Simulation summary

Calculations on r-boron nitride (R3m, #160) (wavelength: 532) with at 532 nm, r²SCAN carried to HSE06's gap by Miller's rule yield a largest phase-matched effective d at 532 nm of 11.70 pm/V, a phase-matched d²/n³ at 532 nm of 15.45 pm²/V², a powder's d at 532 nm of 12.65 pm/V and a largest d for like polarisations at 532 nm of 18.29 pm/V.

Calculations on Bi2Pb3O3 (P21/m, #11) with a learned potential, on a structure that the potential relaxed and DFT didn't yield a volume by a learned potential, on a structure that it relaxed and DFT didn't of 25.92 Å³ per atom, a formation energy by a learned potential, on a structure that it relaxed and DFT didn't of -0.768 eV per atom and an energy above rivals by a learned potential, on a structure that it relaxed and DFT didn't of 80 meV per atom.

With r²SCAN, we obtain for Zr2LaSi2 (Cmmm, #65) an energy of formation of -0.6 eV per atom.

Calculations on tetragonal sodium thiophosphate with r²SCAN+rVV10 yield a calculated band gap of 2.6 eV. Experiment gives Na3PS4 (P-421c) a band gap of 4.05 eV (powder, UV-vis diffuse reflectance).